First-principles data

1. NaGaS2 (P-3m1): HSE12 computed lowest direct bandgap 3.294 eV
2. Nb2MoS5Se (Cm, monoclinic): r2SCAN+D3(BJ) density 4.990 g/cc, average nearest-neighbor distance 2.447 Å, a 17.13 Å, unit cell dimension b 3.299 Å, unit-cell parameter c 6.436 Å, β (conventional cell) 107.5 deg
3. Th3P4-type Hf3N4, uniaxially strained by -1.5% along [110]: HISS (remark: without LO-TO splitting) highest optical phonon frequency at Γ 740 cm-1
4. LaIrH6 (R-3m, rhombohedral), +2.4% biaxial strain parallel to (11-20), zero out-of-plane strain: HSE06 hybrid DFT computed electronic band gap 3.4 eV
5. FrOsF6 (R-3m, rhombohedral), (10-10) in-plane biaxial strain of -2%: DFT (PBEsol) total magnetic moment per atom 0.4 μB/atom
6. Te2O3F2 (P-1, triclinic), (001) in-plane biaxial strain of -1%: r2SCAN+D3(BJ) lowest q = 0 optical phonon frequency ν_opt (minus sign if imaginary) 77.90 cm-1
7. Sr2AgGa3 (P-6m2, hexagonal): SevenNet-0 (machine-learned potential) cell volume per atom 27 A^3/atom
8. Zr3AgZn2 (P4/mmm, tetragonal): r2SCAN meta-GGA (remark: doubtful: it relaxed to a cell whose proportions differ from the given one's by over 8%) DOS within ~0.4 eV of E_F 0.695 states/eV per atom
9. Be2Cd2STe3 (Pmm2): r2SCAN meta-GGA cell volume per atom 26 A^3/atom
10. Ta4GeC2P (P-6m2, hexagonal): PET-OMAD-S (machine-learned potential) elastic stiffness coefficient c44 179.0 GPa, Poisson's ratio (Voigt–Reuss–Hill average) 0.270, longitudinal sound velocity v_l (polycrystalline) 5.359 km s⁻¹, transverse acoustic velocity v_T in polycrystalline form 3.010 km s⁻¹, Θ_D (elastic) 417.7 K
11. Cd5ZnSe2Te4 (P3m1, trigonal): vdW-DF-C09 cell volume per atom 31 A^3/atom
12. Mg3CdTe4 (P-43m, cubic): r2SCANh computed electronic band gap 2.9 eV; vs lab value: Mg3CdTe4 (alloy, F-43m): band gap = 2.8 eV (film)